Computed values

Calculations on triclinic US2O9 [No. 2] with r²SCAN yield a calculated maximum bandgap in the neighbourhood of the Fermi energy of 2.698 eV and a calculated occupied-unoccupied gap of 2.698 eV. With LDA, we obtain for Ge-site Sb (site 5 of 5) in trigonal GeC [No. 156] (Sb doping level: 20%) (remark: doubtful) a calculated maximum bandgap in the neighbourhood of the Fermi energy of 0.302 eV. Calculations on Ga-site Hg (site 1 of 3) in orthorhombic Ga5AlN6 [No. 25] (site fraction 1/20) with r²SCAN (remark: doubtful: the moment doesn't fit the electron count, so bands are partly filled on this k-mesh) yield a calculated maximum bandgap in the neighbourhood of the Fermi energy of 1.798 eV and a calculated occupied-unoccupied gap of 0.000 eV. With LDA, we obtain for O-site H (5-fold site) in orthorhombic CaGeO3 perovskite (H doping level: 8.33%) a calculated maximum bandgap in the neighbourhood of the Fermi energy of 2.019 eV and a calculated occupied-unoccupied gap of 0.000 eV. With HSE06, we obtain for a neutral Mg-on-Ge antisite defect in tetragonal MgAg2GeTe4 [No. 121] (simulation box of 32 atoms) (remark: doubtful) a calculated maximum bandgap in the neighbourhood of the Fermi energy of 0.465 eV. Calculations on Mn substituting for Be in zinc-blende BeS [F-43m] (1 in 27) with PBEsol yield a calculated maximum bandgap in the neighbourhood of the Fermi energy of 1.604 eV and a calculated occupied-unoccupied gap of 1.604 eV. Experiment gives undoped BeS (F-43m) a band gap of 5.5 eV. Calculations on O-site N (3-fold site) in rhombohedral Mg3ZnSi2O8 [No. 166] (site fraction 1/16) with HSE06 yield a calculated maximum bandgap in the neighbourhood of the Fermi energy of 2.457 eV, a calculated occupied-unoccupied gap of 1.786 eV, a total spin moment m_s of the cell of 1 μB and a maximum spin magnetic moment on a single atom of 0.531 μB. With r2SCAN+D3(BJ)-ATM, we obtain for a neutral Ge-on-Si antisite defect (next to 4 Sn) in monoclinic Sn5GeSi4 [No. 8] (simulation box of 30 atoms) a calculated maximum bandgap in the neighbourhood of the Fermi energy of 0.544 eV and a calculated occupied-unoccupied gap of 0.544 eV. With r²SCAN, we obtain for Te-site Se (site 1 of 2) in orthorhombic BaCu2Te2 [No. 62] (site fraction 1/16) a calculated maximum bandgap in the neighbourhood of the Fermi energy of 0.824 eV and a calculated occupied-unoccupied gap of 0.824 eV. Calculations on Br-site Se in monoclinic C2NH8Br [No. 11] (site fraction 1/4) with GW (G0W0 from r2SCAN) yield a calculated maximum bandgap in the neighbourhood of the Fermi energy of 3.322 eV and a calculated occupied-unoccupied gap of 3.153 eV. With WC, we obtain for Si-site Rh (4-fold site) in γ-Si3N4 (Rh doping level: 16.7%) a calculated maximum bandgap in the neighbourhood of the Fermi energy of 1.947 eV and a calculated occupied-unoccupied gap of 0.000 eV. In experiments on undoped Si3N4 (γ, spinel, Fd-3m), the band gap is 5.05 eV. Calculations on a 2D slab of Ta2Mo3S10 with HSE06 yield a calculated maximum bandgap in the neighbourhood of the Fermi energy of 1.211 eV and a calculated occupied-unoccupied gap of 0.000 eV. Calculations on O-site N in rhombohedral FrBe2BO3F2 [No. 155] (site fraction 1/12) with HSE06 (remark: doubtful) yield a calculated maximum bandgap in the neighbourhood of the Fermi energy of 3.766 eV. Calculations on Cs-site K in orthorhombic CsHO [No. 62] (site fraction 1/16) with r²SCAN yield a calculated maximum bandgap in the neighbourhood of the Fermi energy of 4.503 eV and a calculated occupied-unoccupied gap of 4.503 eV. Calculations on the neutral P vacancy (site 2 of 2) in monoclinic Sr4P2ClBr [No. 10] (simulation box of 32 atoms) with HSE06 yield a calculated maximum bandgap in the neighbourhood of the Fermi energy of 1.051 eV and a calculated occupied-unoccupied gap of 0.000 eV. With DD-RSH-CAM, we obtain for Sn-site Pb in cubic Ca6Sn2O [No. 225] (site fraction 1/8) a calculated maximum bandgap in the neighbourhood of the Fermi energy of 0.593 eV and a calculated occupied-unoccupied gap of 0.593 eV. Calculations on neutral Li at an interstitial site in orthorhombic SnSi11 [No. 21] (simulation box of 48 atoms) with GFN1-xTB (tight binding) yield a calculated maximum bandgap in the neighbourhood of the Fermi energy of 0.212 eV and a calculated occupied-unoccupied gap of 0.000 eV. With HSE06, we obtain for Br-site Se in tetragonal Rb2CdCl2Br2 [No. 139] (site fraction 1/10) (remark: doubtful) a calculated maximum bandgap in the neighbourhood of the Fermi energy of 1.621 eV. With PBE0, we obtain for the neutral S vacancy (site 2 of 3) in monoclinic SrYBS4 [No. 11] (simulation box of 28 atoms) (remark: doubtful) a calculated maximum bandgap in the neighbourhood of the Fermi energy of 2.063 eV. Calculations on the neutral O vacancy (site 3 of 4) in monoclinic ZnTiNb2O8 [No. 3] (simulation box of 24 atoms) with DD-RSH-CAM yield a calculated maximum bandgap in the neighbourhood of the Fermi energy of 3.024 eV and a calculated occupied-unoccupied gap of 1.809 eV. With r2SCAN+rVV10, we obtain for fergusonite-type CaMoO4 a calculated maximum bandgap in the neighbourhood of the Fermi energy of 3.779 eV and a calculated occupied-unoccupied gap of 3.779 eV. When CaMoO4 (I41/a) is measured, the band gap is 4.76 eV (single crystal, optical absorption edge). With HSE06, we obtain for Ge-site Sb in orthorhombic GeClBr [No. 31] (site fraction 1/8) (remark: doubtful) a calculated maximum bandgap in the neighbourhood of the Fermi energy of 0.987 eV. With HSE06, we obtain for triclinic In4Ga3PAs6 [No. 1] a calculated maximum bandgap in the neighbourhood of the Fermi energy of 0.793 eV and a calculated occupied-unoccupied gap of 0.793 eV. Calculations on monoclinic BiIn3Se6 [No. 11] with r2SCAN+D3(BJ) yield a calculated maximum bandgap in the neighbourhood of the Fermi energy of 1.382 eV and a calculated occupied-unoccupied gap of 1.382 eV.